Hf3TiN4 [Imm2]
functional: TPSS
remark: doubtful: it includes the strain energy of another functional's geometry
formation energy per atom: -1.8 eV/atom

Cr3MnSe4 [P2/m, No. 10]
functional: PET-OMat-S (machine-learned potential)
remark: not the ground state
volume per atom: 19 A^3/atom

MnCoPdNi [Pmmm, No. 47], (001) in-plane biaxial strain of -1%
functional: GGA-PBEsol
remark: doubtful
average Fermi velocity: 2.320 10⁵ m/s

InHgO [P4/mmm, No. 123]
functional: GGA-PBEsol
electronic DOS in a window of about ±0.2 eV centered on the Fermi energy: 0.400 states/eV per atom
average Fermi velocity: 7.058 10⁵ m/s
C11: 92.25 GPa
C12: 75.99 GPa
C13: 65.13 GPa
C33: 70.21 GPa

AlIn3NSb3 [R3m, No. 160]
functional: GGA-PBEsol
lowest ω_opt(Γ) (< 0 if imaginary): 34.98 cm-1

CsCl-type LiAg [Pm-3m]
functional: SevenNet-0 (machine-learned potential)
VRH shear modulus G: 5.33 GPa
E_Hill: 15.31 GPa
C11: 41.93 GPa
C12: 39.52 GPa
C44: 12.56 GPa
Voigt-Reuss-Hill Poisson ratio ν_VRH: 0.437

NaKNiF4 [I4mm, No. 107], (001) in-plane biaxial strain of +1.2%
functional: PBE+U
total magnetic moment per atom: 0.3 μB per atom

ordered Ge0.5625Si0.4375 [Pm, No. 6], (100) in-plane biaxial strain of +1.2%
functional: GGA-PBEsol
unit-cell parameter a: 6.763 angstrom
lattice parameter b: 3.984 angstrom
lattice constant c: 13.06 angstrom
volumetric mass density: 4.013 g/cm^3
nearest-neighbor distance averaged over all atoms: 2.403 angstrom
minimum first-shell distance around Si: 2.372 angstrom

ordered Mg0.75Zn0.25O [Cmmm, No. 65], -1.6% [010] uniaxial strain
functional: PBE+D3(BJ)
calculated VBM–CBM gap: 3.2 eV

Mg4MnO5 [P3m1]
functional: PBE+U
highest spin magnetic moment among all atomic sites: 4.570 Bohr magnetons

Rb2FCl [Pma2], -1% uniaxial strain along [100]
functional: GGA-PBE
conduction-band effective mass: 0.49 m_0

La2Pd4Ga3Al3 [P6/mmm], +2% biaxial strain in the (10-10) plane, other dimensions held
functional: GGA-PBEsol
nearest-neighbor distance averaged over all atoms: 2.730 angstrom
minimum first-shell distance around Al: 2.606 angstrom
maximum first-shell bond length around aluminum: 2.770 angstrom

In2NP [Pmn21, No. 31]
functional: r2SCAN meta-GGA
volume per atom: 20 A^3/atom

anatase (titanium dioxide), under biaxial strain of -3% in the (110) plane, other dimensions fixed
functional: HSE06 hybrid DFT
calculated minimum direct band gap: 3.978 eV
experiment: unstrained TiO2 (anatase, I41/amd): smallest direct gap 3.5 eV

NbSe2 (niobium diselenide), 2D slab, biaxial in-plane strain ε = -0.75%
functional: r2SCAN meta-GGA
lowest ω_opt(Γ) (< 0 if imaginary): 131.0 cm-1

WMoTe4 [P-6m2]
functional: rev-vdW-DF2
remark: doubtful
harmonic mean of the directional hole effective masses: 1.447 m_0

10H-zinc sulfide
functional: r2SCAN meta-GGA
conduction-band effective mass: 0.20 m_0
experiment: ZnS (phase not stated): electron mass 0.28 m_e (300 K)

B2 CoFe [Pm-3m, No. 221], (001) in-plane biaxial strain of -1.2%
functional: r2SCAN meta-GGA
electronic DOS in a window of about ±0.2 eV centered on the Fermi energy: 0.364 states/eV per atom
average Fermi velocity: 6.481 10⁵ m/s
spin polarization near E_F: -30.12 %
highest spin magnetic moment among all atomic sites: 3.024 Bohr magnetons
experiment: unstrained CoFe (ordered CsCl type, Pm-3m): ordered moment 3.05 μB (for Fe, approximate)

Hf4CN3 [Pm-3m]
functional: GGA-PBEsol
Voigt-Reuss-Hill Poisson ratio ν_VRH: 0.231
longitudinal wave speed c_L in a polycrystal: 6.214 km/s
polycrystalline transverse sound velocity: 3.676 km/s
θ_D from elastic constants: 536.6 K

α-cristobalite silica [P41212, No. 92], under biaxial strain of +3.6% in the (001) plane, other dimensions fixed
functional: revPBE+D3(BJ)
calculated minimum direct band gap: 5.737 eV
experiment: unstrained SiO2 (P42/mnm): optical gap 8.75 eV (single crystal, 290 K, optical absorption threshold)

SrBeTiPb2 [P4/nmm, No. 129], (001) in-plane biaxial strain of +0.75%
functional: GGA-PBE
remark: doubtful
total magnetic moment per atom: 0.0 μB per atom

VW2NbS8 [Pmm2, No. 25], (010) in-plane biaxial strain of +1.6%
functional: PBE+D3(BJ)
unit-cell parameter a: 3.242 angstrom
lattice parameter b: 11.89 angstrom
lattice constant c: 5.608 angstrom
volumetric mass density: 5.898 g/cm^3
nearest-neighbor distance averaged over all atoms: 2.406 angstrom
minimum first-shell distance around S: 2.375 angstrom

ordered Zn0.25Cd0.75O [P-43m, No. 215], (001) in-plane biaxial strain of +0.5%
functional: r2SCAN+rVV10
strain energy per atom: 0.087 meV per atom
mean in-plane normal stress in the tension-positive convention: 0.196 GPa

CsRbZrF6 [P-3m1, No. 164], ordered, space group P-3m1, 100% unlike pairs
functional: AM05
remark: doubtful: it includes the strain energy of another functional's geometry
formation energy per atom: -3.3 eV/atom